GGA-PBE run on L10 iron platinum in P4/mmm finished: electronic density of states near the Fermi level (within about 0.2 eV) = 0.624 states/eV per atom, avg. Fermi velocity vF = 5.291 10⁵ m/s, spin polarisation near the Fermi level = -35.65 %, highest spin magnetic moment among all atomic sites = 2.825 Bohr magnetons; vs measured: ordered moment = 2.8 μB (for Fe, by neutron diffraction, on a bulk sample)
LDA run on beta1-ZnNi(110) surface in P4/mmm, t_film = 9.4 Å finished: electronic density of states near the Fermi level (within about 0.2 eV) = 0.377 states/eV per atom
GGA-PBEsol run on Al3Cu(111) surface in Pm-3m, t_film = 4.5 Å finished: electronic density of states near the Fermi level (within about 0.2 eV) = 0.672 states/eV per atom
GGA-PBE run on Ni2GeSi(100) surface in P2_1, t_film = 9.2 Å finished: electronic density of states near the Fermi level (within about 0.2 eV) = 0.375 states/eV per atom
r²SCAN run on PdBa2O3, (100) thin film, ≈10 Å thick, Ba → Pb substitution at the outermost Ba sites finished: electronic density of states near the Fermi level (within about 0.2 eV) = 0.178 states/eV per atom
GGA-PBE run on TaNb3 in Fm-3m finished: electronic density of states near the Fermi level (within about 0.2 eV) = 1.504 states/eV per atom, avg. Fermi velocity vF = 5.226 10⁵ m/s
GGA-PBEsol run on Cu2NiSn in Pmmn, (100) surface, 4.3 Å film finished: electronic density of states near the Fermi level (within about 0.2 eV) = 0.686 states/eV per atom
GGA-PBE run on AgPd3(100) surface in I4/mmm, t_film = 5.8 Å finished: electronic density of states near the Fermi level (within about 0.2 eV) = 1.180 states/eV per atom
GGA-PBE run on PdNiGeSi in P21/m, (010) surface, 6.9 Å film finished: electronic density of states near the Fermi level (within about 0.2 eV) = 0.479 states/eV per atom
GGA-PBEsol run on Pd in Fm-3m, (001) surface, 9.7 Å film finished: electronic density of states near the Fermi level (within about 0.2 eV) = 2.088 states/eV per atom
optB86b-vdW run on ZrSeTe in P3m1 finished: electronic density of states near the Fermi level (within about 0.2 eV) = 0.260 states/eV per atom, avg. Fermi velocity vF = 4.236 10⁵ m/s
GGA-PBE run on tetragonal palladium difluoride(001) surface, t_film = 3.5 Å (remark: doubtful) finished: electronic density of states near the Fermi level (within about 0.2 eV) = 0.461 states/eV per atom
GGA-PBE run on chromium monoarsenide, (010) thin film, ≈7 Å thick, As → Sb substitution at the outermost As sites finished: electronic density of states near the Fermi level (within about 0.2 eV) = 0.676 states/eV per atom, spin polarisation near the Fermi level = 34.27 %, highest spin magnetic moment among all atomic sites = 2.885 Bohr magnetons
GGA-PBEsol run on Ti2LiO4(010) surface in Imm2, t_film = 8.0 Å finished: electronic density of states near the Fermi level (within about 0.2 eV) = 0.306 states/eV per atom
AM05 run on ε-tantalum(III) nitride(10-10) surface in P-62m, t_film = 7.5 Å (remark: doubtful: the k-mesh, or the interpolation on it, may be too coarse) finished: electronic density of states near the Fermi level (within about 0.2 eV) = 0.375 states/eV per atom
GGA-PBE run on NbMoAs2(10-10) surface in P-3m1, t_film = 14.4 Å finished: electronic density of states near the Fermi level (within about 0.2 eV) = 0.553 states/eV per atom
GGA-PBE run on hcp aluminium in P6_3/mmc finished: electronic density of states near the Fermi level (within about 0.2 eV) = 0.410 states/eV per atom, avg. Fermi velocity vF = 14.99 10⁵ m/s
GGA-PBEsol run on GeNiSi(110) surface in F-43m, t_film = 9.9 Å finished: electronic density of states near the Fermi level (within about 0.2 eV) = 0.355 states/eV per atom
RPBE run on rock-salt TiN in Fm-3m, (001) surface, 6.4 Å film finished: electronic density of states near the Fermi level (within about 0.2 eV) = 0.396 states/eV per atom
LDA run on epsilon-FeSi-type nickel monosilicide(001) surface, t_film = 6.8 Å finished: electronic density of states near the Fermi level (within about 0.2 eV) = 0.372 states/eV per atom
GGA-PBE run on PtTiSi2(010) surface in Pmc2_1, t_film = 19.9 Å finished: electronic density of states near the Fermi level (within about 0.2 eV) = 0.567 states/eV per atom
GGA-PBEsol run on beta-iron monoboride(010) surface, t_film = 4.4 Å finished: electronic density of states near the Fermi level (within about 0.2 eV) = 0.928 states/eV per atom, spin polarisation near the Fermi level = -41.50 %, highest spin magnetic moment among all atomic sites = 1.594 Bohr magnetons
GGA-PBE run on Ta2CAl(11-20) surface in R-3m, t_film = 9.2 Å finished: electronic density of states near the Fermi level (within about 0.2 eV) = 0.549 states/eV per atom
GGA-PBEsol run on Ni2PAs(010) surface in C2/m, t_film = 8.7 Å finished: electronic density of states near the Fermi level (within about 0.2 eV) = 0.470 states/eV per atom